r²SCAN+D4 gives monoclinic AgCuSb2S4 (space group C2/c) a magnetic moment of 0.0 μB per atom. r2SCAN meta-GGA gives Hf2HgSnB3 (space group P-3m1) a formation energy of -0.7 eV per atom. the study of doping limits (r²SCAN+rVV10, against HSE06's band edges) predicts that trigonal ordered In0.5Ga0.5Te (space group P-3m1) has a p-type doping limit above the valence-band top of -0.66 eV and a n-type doping limit below the conduction-band bottom of -0.37 eV. the study of a defect (r²SCAN, against HSE06's band edges) predicts that V_O in cubic BaZrO3 has a mid-gap formation energy of an O vacancy at the oxygen-poor limit of -1.95 eV. r2SCAN meta-GGA gives Ba5Sn2O9 (space group C2/m) a shear modulus of 45 GPa and a Young's modulus of 118 GPa. r2SCAN meta-GGA predicts that tetragonal Ti2V10W3Ag5 (space group P4/mmm) has a formation energy of 0.0 eV per atom. r²SCAN+rVV10 predicts that Sc25Te36 (space group C2/m) has a bulk modulus of 39 GPa. an estimate of Ce³⁺'s light (r²SCAN+U ΔSCF and a learned potential's force constants) predicts that rhombohedral YOCl (space group R-3m) has an estimated Stokes shift of Ce³⁺ of 0.34 eV and an estimated width of each of Ce³⁺'s two emission bands at 300 K of 238 meV. HSE06 hybrid DFT gives orthorhombic Zn(SH)2 (space group Fdd2) a calculated least direct gap of 4.32 eV. r²SCAN+rVV10 gives Sr2MnTiO6 (space group Fm-3m) a magnetic moment of 0.0 μB per atom. GGA-PBEsol gives a (001) slab of orthorhombic TiSeS (space group Pnma) a surface energy of 0.0 J/m². the study of doping limits (r²SCAN+rVV10, against HSE06's band edges) predicts that hexagonal ordered InTe0.5Se0.5 (space group P-6m2) has a p-type doping limit above the valence-band top of -0.55 eV. r2SCAN meta-GGA predicts that orthorhombic CeTbSe3 (space group Fddd) has a volume of 31 Å³ per atom. r2SCAN meta-GGA predicts that tetragonal TiNi6Pt4ZnAl8 (space group I-4) has a shear modulus of 51 GPa and a Young's modulus of 141 GPa. a learned potential, on slabs that it relaxed and DFT didn't gives beta-InGaO3 a mean surface energy of the equilibrium shape, from slabs that a learned potential relaxed and DFT didn't of 1.10 J/m², a share of the equilibrium shape on its main form of face, from slabs that a learned potential relaxed and DFT didn't of 47 %, a flatness of the equilibrium shape, from slabs that a learned potential relaxed and DFT didn't of 1.85, an elongation of the equilibrium shape, from slabs that a learned potential relaxed and DFT didn't of 1.2 and a sphericity of the equilibrium shape, from slabs that a learned potential relaxed and DFT didn't of 0.82. r2SCAN meta-GGA gives cubic AcSCl (space group F-43m) a magnetic moment of 0.0 μB per atom.